r²SCAN gives S at the N position (site 2 of 4) in Sc5AlN6 in P2/m (1 in 12) a lattice parameter a of 5.522 Å, a cell length b of 3.185 Å, a c-axis lattice parameter of 7.810 Å, an average distance from the dopant site to its 6 nearest neighbors of 2.404 Å and a lattice volume change on a per-atom basis of 4.379 %.
r²SCAN predicts that a (11-20) slab of W2CSi in P-6m2 (8.9 Å film) has an E_vac − E_F of 4.49 eV.
AM05 gives a (111) slab of γ-Ni (6.0 Å film) a surface energy of 2.67 J m-2. As measured, Ni (fcc, Fm-3m) has a mean surface energy of 2.27 J/m² (best value, extrapolated to 0 K).
GGA-PBEsol predicts that Ge at the Bi position in LaBiO3 in R3c (1 in 6) has a substitution energy E_sub of 0.86 eV.
r²SCAN+D3(BJ) predicts that the neutral Si vacancy (site 2 of 2) in GeSi5N8 in I-4 (28-atom cell, from the pure elements) (remark: doubtful: it includes the strain energy of another functional's geometry) has a formation energy E_f of 10.39 eV.
PBE+D3(BJ) predicts that a sheet of WMoO4 in Cm (1 layer) has an ionization potential (IP) of 6.57 eV.
GGA-PBEsol predicts that a (10-10) film of GaAl (about 8 Å thick ({211} on the underlying cubic axes), with In for the outermost Al) has an E_vac − E_F of 4.02 eV.
PBE0@PBE predicts that a nanosheet of PbSnO2 in P4mm (3 layers) has a calculated electronic band gap of 1.66 eV.
GGA-PBE predicts that a (10-10) slab of TiMoN2 in P-3m1 (9.8 Å film) has an E_vac − E_F of 4.15 eV.
GGA-PBEsol gives ZrRuN2 in R-3m a lattice parameter a of 3.288 Å, a c-axis lattice parameter of 13.27 Å, a ρ of 8.834 g cm⁻³, a mean distance to the closest neighbouring atom of 2.174 Å and a shortest interatomic distance d_min of 2.149 Å.
PET-OMat-S (machine-learned potential) gives MgSb2 in P21/m an E_form of -0.06 eV/atom.
r²SCAN predicts that a neutral N interstitial in rock-salt TiN in Fm-3m (32-atom cell) has a greatest distance moved by any host atom of 0.648 Å.
GGA-PBEsol gives a (11-20) slab of Cd5SSe2Te2 in R3m (6.7 Å film) an ionization potential (IP) of 5.58 eV.
HSE06@PBE gives B-Ta2O5 a calculated smallest valence-to-conduction band gap at the same k-point of 5.243 eV. Experiment gives Ta2O5 (Amm2) a band gap of 4.0 eV (powder, diffuse reflectance).
rSCAN predicts that a (110) slab of zinc-blende SiGe (21.8 Å film, hydrogen-capped) has an ionization potential (IP) of 4.63 eV.
PBE0 gives InGaN2 in P3m1 a calculated maximum gap around the Fermi energy of 1.935 eV and a calculated E_LUMO − E_HOMO of 1.935 eV. As measured, In0.5Ga0.5N (alloy, wurtzite, P63mc) has a band gap of 1.75 eV (film, 295 K, optical absorption).
r²SCAN gives YAl5N6 in C2/m an average volume per atom of 9.4 Å³ per atom.
SevenNet-l3i5 (machine-learned potential) predicts that a nanosheet of ZrSnSe4 in P2/m (1 layer) (remark: doubtful: it includes the strain energy of another functional's geometry) has an E_form of -0.83 eV/atom.
GGA-PBE gives Sn at the As position (site 1 of 2) in Al3As2Sb in P3m1 (1 in 8) a lattice parameter a of 4.186 Å, a c-axis lattice parameter of 10.38 Å, an average distance from the dopant site to its 4 nearest neighbors of 2.637 Å and a lattice volume change on a per-atom basis of 2.141 %.
GGA-PBE predicts that a (110) slab of CuSnAs2 in I-42d (8.2 Å film) has a surface energy of 0.56 J m-2.
GGA-PBE predicts that the neutral Cl vacancy in hexagonal CsMgCl3 (30-atom cell) has an avg. 1NN radial relaxation around the defect (+ outward, − inward) of -0.036 Å and a greatest distance moved by any host atom of 0.106 Å.
GGA-PBE predicts that GaAlNP in Pmm2 has a DOS near E_F (about ±0.4 eV) of 0.050 states/eV per atom.
GGA-PBE predicts that the (010) surface of NbVAs4 in Cm (6.7 Å film) has an E_vac − E_F of 4.52 eV.
GGA-PBE predicts that a (11-20) slab of Ge3C in R3m (7.3 Å film) has a conduction band minimum below the vacuum level of 4.22 eV.
GGA-PBE predicts that a neutral As vacancy in Li3As in Fm-3m (64-atom cell) has an avg. 1NN radial relaxation around the defect (+ outward, − inward) of -0.004 Å and a greatest distance moved by any host atom of 0.169 Å.
HSE06@PBE gives a nanosheet of MgP2SnS6 in C2 (1 layer) a calculated electronic band gap of 2.60 eV.
PBE+D3 gives Te substituting for As in Al2PAs in R3m (1 in 7) (remark: doubtful: it includes the strain energy of another functional's geometry) a substitution energy E_sub of 1.13 eV.
SevenNet-l3i5 (machine-learned potential) predicts that WMoRu6 in P-6m2 has a Voigt–Reuss–Hill shear modulus of 76.43 GPa, a Hill-averaged Young's modulus of 211.7 GPa, a c11 of 402.7 GPa, a c12 of 266.7 GPa, a c13 of 229.4 GPa and a c33 of 500.0 GPa.
DFT-LDA gives Co3Cu3Cd2N2 in P-4m2 (remark: doubtful: it includes the strain energy of another functional's geometry) an E_form of 0.02 eV/atom.
GGA-PBE predicts that monoclinic WO3 in P21/c has a calculated maximum gap around the Fermi energy of 1.207 eV and a calculated E_LUMO − E_HOMO of 1.207 eV. Experimentally, it has a band gap of 2.8 eV (n-type).
optB88-vdW gives CoNiGeSi in P21/m (remark: doubtful: it includes the strain energy of another functional's geometry) an E_form of -0.31 eV/atom.
r²SCAN+rVV10 predicts that the neutral La vacancy in CsCl-type LaHg in Pm-3m (32-atom cell) (remark: doubtful) has a DOS near E_F (about ±0.4 eV) of 1.032 states/eV per atom.